{"formula": "Pb2CrGaO5", "sg": "Ima2", "xc": "PBE+U", "maximum spin magnetic moment on a single atom [μ_B]": 2.940}
{"formula": "orthorhombic LiCuVO₄", "xc": "r2SCAN", "maximum spin magnetic moment on a single atom [μ_B]": 0.652, "measured": "ordered moment 0.31 μB (for Cu, by neutron diffraction, on a single crystal)"}
{"formula": "Lu₅Cr₆In₁₁", "sg": "Amm2", "xc": "PBE", "maximum spin magnetic moment on a single atom [μ_B]": 3.210}
{"formula": "Sr₂TiMnO₆", "sg": "P4/mmm", "case": "+1% uniaxial strain along [100]", "xc": "PBEsol", "remark": "not the ground state", "maximum spin magnetic moment on a single atom [μ_B]": 2.706, "E_strain [meV atom⁻¹]": 1.015, "uniaxial stress σ (positive in tension) [GPa]": 2.693}
{"formula": "ZrCr₆Si₆", "sg": "P6/mmm", "xc": "PBE", "maximum spin magnetic moment on a single atom [μ_B]": 0.000}
{"formula": "Rb2Ni2V4O13", "sg": "C2/m", "xc": "r2SCAN", "maximum spin magnetic moment on a single atom [μ_B]": 1.650}
{"formula": "MnS", "sg": "R3̄m", "case": "-1.6% biaxial strain in the (0001) plane", "xc": "PBE", "maximum spin magnetic moment on a single atom [μ_B]": 4.044, "measured": "unstrained MnS (α, Fm-3m): ordered moment 5 μB (for Mn, low temperature, neutron diffraction)"}
{"formula": "Ni₆CuO₈", "sg": "Fm3̄m", "xc": "r2SCAN", "maximum spin magnetic moment on a single atom [μ_B]": 1.610}
{"formula": "CaCrF₄", "sg": "I4/mcm", "case": "spins ferromagnetic", "xc": "AM05+U", "maximum spin magnetic moment on a single atom [μ_B]": 3.744}
{"formula": "Sr₂TiRuO₆", "sg": "I4/m", "case": "+2.4% biaxial strain in the (001) plane", "xc": "HSE06", "maximum spin magnetic moment on a single atom [μ_B]": 1.494}
{"formula": "NaMnO2", "sg": "P-1", "case": "-2.4% biaxial strain in the (001) plane", "xc": "PBEsol", "maximum spin magnetic moment on a single atom [μ_B]": 3.003, "average in-plane stress (tensile positive) [GPa]": -6.283, "measured": "unstrained NaMnO2 (P-1): ordered moment 2.92 μB (for Mn, neutron powder diffraction)"}
{"formula": "Sr2CaV2O7", "sg": "I4/mmm", "xc": "r2SCAN", "maximum spin magnetic moment on a single atom [μ_B]": 0.900}